* FePtPdNi in Pmmm, under biaxial strain of +1% in the (001) plane: DFT (PBE) atomic volume 13.8 A^3/atom
* Hf4NbTa5Si6 in P3: PET-OMAD-S (machine-learned potential) lowest zone-center optical phonon frequency (negative if imaginary) 57.59 1/cm
* Al2NP in P3m1: hybrid DFT (HSE06) theoretical minimum direct band gap 0.352 eV
* AlB3N3P in P3m1: PBE+D3(BJ) cell length a 2.862 Å, lattice parameter c 12.33 Å, ρ 2.514 g/cm3, mean nearest-neighbour distance 1.675 Å
* Ruddlesden-Popper Ba2ZrO4: DFT (PBEsol) theoretical minimum direct band gap 3.168 eV
* Ba3HfZr2O9 in Cmmm, biaxially strained by +1% in the (001) plane, cell otherwise fixed: DFT (PBE) strain energy Es 3.133 meV per atom, ⟨σ∥⟩ (tension positive) 3.546 GPa
* CdSiS3, 2D sheet: rev-vdW-DF2 mean density of states in a window of roughly ±0.2 eV centred on EF 0.326 states/eV per atom
* PbCdTe2 in Pmn21: DFT (PBEsol) VRH shear modulus G 10.85 GPa, Young's modulus (Voigt–Reuss–Hill average) 26.20 GPa
* vacancy-ordered double perovskite Rb2TeCl6 in Fm-3m, -1.2% biaxial strain in the (001) plane: AM05 atomic volume 31.8 A^3/atom [experiment: unstrained Rb2TeCl6 (Fm-3m): volume 29.66 Å³/atom (diffraction)]
* Ce2Pt2CdPb in Cm, under biaxial strain of +3% in the (001) plane: DFT (PBE) theoretical electronic band gap 0.00 eV
* TiSi3C4 in P-4m2: MS2 (remark: doubtful: it includes the strain energy of another functional's geometry) E_form -0.13 eV/atom
* CdZn4S5 in R3m, -1.2% biaxial strain in the (0001) plane: Stillinger-Weber (force field) strain energy Es 2.171 meV per atom, ⟨σ∥⟩ (tension positive) -1.348 GPa
* K3CaNi2F9 in P4/mmm: PBE+U net magnetic moment μ 0.00 μB/atom
* La2Pt3Pd3 in P-4m2, +1% biaxial strain in the (100) plane: DFT (PBEsol) atomic volume 18.4 A^3/atom
* YAl2BN4 in P3m1: DFT (PBE) direction-averaged hole mass mh (harmonic mean) 0.693 mₑ
* NbWO5 in I4mm: DFT (PBE) cell length a 5.272 Å, lattice parameter c 9.392 Å, ρ 4.539 g/cm3, mean nearest-neighbour distance 1.881 Å, d_min(Nb–first shell) 1.922 Å, largest Nb–ligand distance in the first coordination shell 1.952 Å
* Zn2SnSiO6 in R3, under biaxial strain of -1.2% in the (0001) plane: DFT (r2SCAN) strain energy Es 4.273 meV per atom, ⟨σ∥⟩ (tension positive) -5.736 GPa
* WGeSi2O8 in C2/m, -0.5% uniaxial strain along [010]: DFT (PBEsol) theoretical electronic band gap 0.00 eV
* AlSc2N3 in C2/m, C2/m ordered phase, 44% dissimilar pairs: TPSS (remark: doubtful: it includes the strain energy of another functional's geometry) total energy minus that of the C2/m configuration in which 50% of pairs are unlike -28.52 meV per atom
* NbMoS3Se in P3m1, +1% uniaxial deformation along [1-100]: r²SCAN+rVV10 mean density of states in a window of roughly ±0.2 eV centred on EF 0.441 states/eV per atom
* CdI2, 2D sheet, strained +2% along both in-plane axes: DFT (PBE) electron affinity χ 3.98 eV
* Al3B5N8 in Cm, +2% uniaxial strain along [100]: GLLB-SC theoretical electronic band gap 5.64 eV
* Ni4MgGe in P-6m2, at p = 10 GPa: DFT (PBEsol) volumetric strain -5.201 %
* ordered Pt2Si0.25Ge0.75 in P-6m2: DFT (PBE) mean density of states in a window of roughly ±0.4 eV centred on EF 0.472 states/eV per atom